DFT results

Task: estimate the PET-MAD-S 1.6 (machine-learned potential) result for rhombohedral indium gallium telluride (InGaTe3) (R32, rhombohedral).
Answer: V/N 30.3 Å3/atom

Q: What does DFT-LDA give for monoclinic ordered Hf0.5Zr0.5O2 (P2_1/c, monoclinic)?
A: The V/N is 12.3 Å3/atom.

Task: estimate the r²SCAN result for hexagonal Pd3Ni3GeSi2 (P-6, hexagonal).
Answer: V/N 12.8 Å3/atom

Q: What does GGA-PBE give for monoclinic sodium lanthanum yttrium oxide (Na2LaYO4) (C2/m, monoclinic) (-1% [100] uniaxial strain)?
A: The V/N is 15.3 Å3/atom.

Task: estimate the r²SCAN result for wurtzite zinc sulfide (P6_3mc, hexagonal).
Answer: V/N 19.5 Å3/atom
When it is measured, the volume is 19.81 Å³/atom (diffraction).

Q: What does GFN1-xTB (tight binding) give for gamma-copper(I) iodide (F-43m, cubic) (relaxed from the Pc structure)?
A: The V/N is 29.7 Å3/atom.
As measured, it has a volume of 29.08 Å³/atom (diffraction).

Q: What does GGA-PBE give for trigonal ordered Sn0.5Si0.5C (P3m1, trigonal) ((0001) in-plane biaxial strain of +2.4%)?
A: The V/N is 13.9 Å3/atom.

Q: What does PW91 give for orthorhombic potassium scandium lead oxide (KScPb2O6) (Amm2, orthorhombic)?
A: The V/N is 16.5 Å3/atom.

Q: What does MACE-MPA-0 (machine-learned potential) give for hexagonal Na2S (sodium sulfide) (P6_3/mmc, hexagonal)?
A: The V/N is 20.9 Å3/atom.
As measured, Na2S (Fm-3m) has a volume of 23.39 Å³/atom (diffraction).

Q: What does vdW-DF give for orthorhombic barium lead zirconium oxide (BaPbZr2O6) (Pmm2, orthorhombic) ((001) in-plane biaxial strain of -3%)?
A: The V/N is 15.3 Å3/atom.

Task: estimate the GGA-PBEsol result for LiAgCl2 (R-3m) (-1.6% uniaxial strain along [1-100]).
Answer: V/N 18.4 Å3/atom

Task: estimate the GGA-PBE result for trigonal gallium aluminum nitride (GaAl2N3) (P3m1, trigonal) ((0001) in-plane biaxial strain of +2%).
Answer: V/N 11.4 Å3/atom